Calculations on HfZr3N4 (space group P-6m2) (-2.25% biaxial strain in the (0001) plane) with PET-OMat-S (machine-learned potential) yield a volume of 11.6 Å³ per atom.
Calculations on Si2GeSn (space group Pmm2) (-0.8% biaxial strain in the (001) plane) with DFT-PBE yield a volume of 24.5 Å³ per atom.
In experiments on unstrained In2Si2O7 (C2/m), the volume is 11.89 Å³/atom (300 K, diffraction). With DFT-PBE, we obtain for In2Si2O7 (indium disilicate) (space group C2/m) ((100) biaxial strain, ε = +0.75%) a volume of 12.5 Å³ per atom.
Calculations on PbGe (space group I-4m2) with DFT-PBE yield a volume of 26.4 Å³ per atom.
With AM05, we obtain for Ba2SnTiO6 (space group Fm-3m) a volume of 13.5 Å³ per atom.
With PET-MAD-S 1.6 (machine-learned potential), we obtain for MgAg2In (space group Fm-3m) (uniaxial strain ε = -1.5% along [111]) a volume of 18.6 Å³ per atom.
Calculations on Si2CGe (space group Pmn21) with GFN1-xTB (tight binding) yield a volume of 16.2 Å³ per atom.
Experiment gives Li (R-3m) a volume of 21.06 Å³/atom (20 K, diffraction). Calculations on 9R Li (space group R-3m) with MACE-MPA-0 (machine-learned potential) yield a volume of 20.0 Å³ per atom.
With DFT-PBEsol, we obtain for Ba2YPaO6 (space group Fm-3m) a volume of 16.7 Å³ per atom.
When unstrained AgInS2 (I-42d) is measured, the volume is 24.16 Å³/atom (diffraction). Calculations on tetragonal AIS ((110) biaxial strain, ε = +3%) with PET-OMat-S (machine-learned potential) yield a volume of 26.0 Å³ per atom.
Calculations on Na3Pb2 (space group C2/m) with DFT (LDA) yield a volume of 28.5 Å³ per atom.
In experiments on Ti (P63/mmc), the volume is 17.66 Å³/atom (diffraction). Calculations on fcc titanium with DFT (LDA) yield a volume of 16.1 Å³ per atom.
In experiments on unstrained YAl2Si2 (P-3m1), the volume is 20.06 Å³/atom (diffraction). Calculations on YAl2Si2 (space group P-3m1) (uniaxial strain ε = +2.4% along [1-100]) with DFT-PBE yield a volume of 20.3 Å³ per atom.
With DFT-PBEsol, we obtain for Zn2Cd3S4Te (space group I-4m2) a volume of 24.0 Å³ per atom.
Calculations on Ga2AlN3 (space group Cm) (uniaxial strain ε = +3% along [100]) with PET-MAD-S 1.6 (machine-learned potential) yield a volume of 11.2 Å³ per atom.
Calculations on Pb3Ge7 (space group Cm) with optB88-vdW yield a volume of 29.7 Å³ per atom.
With WC, we obtain for ordered Sn0.2Si0.3Ge0.5 (space group I-4m2) a volume of 24.5 Å³ per atom.
With PET-MAD-S 1.6 (machine-learned potential), we obtain for In4GaScN6 (space group Cm) a volume of 14.6 Å³ per atom.
Calculations on TiNb2MoN4 (space group P2/m) with DFT-PBEsol yield a volume of 10.1 Å³ per atom.
Calculations on K2MgFeF6 (space group Cmmm) with PBE+U yield a volume of 14.0 Å³ per atom.
Calculations on Ti4NiCu3Al4 (space group Pm) ((001) biaxial strain, ε = -0.75%) with DFT-PBE yield a volume of 14.5 Å³ per atom.
With PET-OMAD-S (machine-learned potential), we obtain for Ta4BC (space group I422) a volume of 13.0 Å³ per atom.
Calculations on Co2ZrSi2 (space group I4/mmm) with PET-OMAD-S (machine-learned potential) yield a volume of 13.1 Å³ per atom.
Calculations on Ag3In3Sn2 (space group Pmm2) (1 GPa) with PET-OMAD-S (machine-learned potential) yield a volume of 21.9 Å³ per atom.